First-principles data

Compound, Space group, Case, Theory, Remark, Result, experiment
Zn3HgS3Se, Amm2, -, MS0, -, harmonic average of the effective mass of holes over crystal directions 0.318 m₀, -
SrCaCd4O6, C2, -, HSE06 hybrid DFT, -, E_form -1.66 eV/atom, -
TaNiCo, P63/mmc, -, MACE-MPA-0 (machine-learned potential), without LO-TO splitting, highest optical phonon frequency at Γ 244 cm^-1, -
Lu4O, Pm-3m, -, r2SCAN meta-GGA, -, E_form -1.13 eV/atom, -
hexagonal dilithium peroxide, "P6_3/mmc, No. 194", -, r2SCAN meta-GGA, -, unit-cell edge length a 3.112 Å; cell length c 7.595 Å; calculated density 2.392 g/cm3; ⟨dNN⟩ 1.783 Å, "a = 3.164, c = 7.724 Å (diffraction), density 2.363 g/cm³ (hexagonal)"
Ga2AlSb3, C222, -, HSE06 hybrid DFT, -, theoretical min. direct gap 1.095 eV, -
hafnium(IV) oxide, "Pmn2_1, No. 31", shear strain of +3.38% between the [100] and [010] directions, r2SCAN+D3(BJ)-ATM, without LO-TO splitting, highest optical phonon frequency at Γ 697 cm^-1, "unstrained HfO2 (monoclinic, P21/c): highest zone-centre phonon 774 cm⁻¹ (highest Raman-active mode, Raman spectroscopy)"
AuCaP, "P6_3/mmc, No. 194", -, PET-OMAD-S (machine-learned potential), -, cell volume per atom 20.2 Å3/atom, volume 20.47 Å³/atom (diffraction)
MoNbS2Se2, "P-6m2, No. 187", -, r2SCAN+D3(BJ), -, E_form -1.02 eV/atom, -
GeSi2Sn, "Cm, No. 8", [010] axis strained uniaxially by -1.5%, r2SCAN meta-GGA, -, elastic strain energy 2.097 meV per atom; uniaxial stress (tension positive) -1.831 GPa, -
WTiMo2Te8, Pmm2, at 1 GPa, HSE06 hybrid DFT, -, theoretical band gap 0.00 eV, -
CGe3Si, Imm2, -, DFT (PBEsol), -, bulk modulus 99 GPa, -
ScHfS, P4/nmm, -, SevenNet-0 (machine-learned potential), without LO-TO splitting, highest optical phonon frequency at Γ 262 cm^-1, -
YAuF6, R-3, -, WC, doubtful: it relaxed to a cell whose proportions differ from the given one's by over 8%, cell volume per atom 15.9 Å3/atom, -
Ge2N2O, "Cmc2_1, No. 36", -, r2SCAN meta-GGA, doubtful: two programs disagree under PBEsol, E_form -0.66 eV/atom, -
As4GeHg2Sn, "I-4, No. 82", -, DFT (PBEsol), -, cell volume per atom 26.6 Å3/atom, -
V2MoO8, Cmm2, -, r2SCAN meta-GGA, without LO-TO splitting, highest optical phonon frequency at Γ 1007 cm^-1, -
Br4FeLi, "Cmmm, No. 65", -, HSE06 hybrid DFT, -, calculated density 3.833 g/cm3; ⟨dNN⟩ 2.547 Å; unit-cell edge length a 8.520 Å; lattice parameter b 10.26 Å; cell length c 3.792 Å; mean distance d_avg of the 3 nearest atoms from the Br site 2.701 Å, -
L21 Cu2ZnAl, Fm-3m, -, OFR2, -, DOS near EF (about ±0.2 eV) 0.175 states/eV per atom; average electron speed at the Fermi level 13.91 10⁵ m/s, -
AsB5N2PSb, "Cm, No. 8", -, DFT (PBEsol), -, theoretical band gap 0.00 eV, -
CdMgO6WZn, "R3, No. 146", -, r2SCAN+D3(BJ)-ATM, -, static εr 22.7, -
In2B3As4Sb, Cm, -, MACE-MPA-0 (machine-learned potential), -, θD^el 219.9 K, -
L21 AlNbRu2, -, -, r2SCAN+SOC, -, cell volume per atom 14.6 Å3/atom, volume 14.43 Å³/atom (diffraction)
BNZr3, "R32, No. 155", using the Zr3CN cell parameters, HSE12, -, theoretical band gap 0.00 eV, -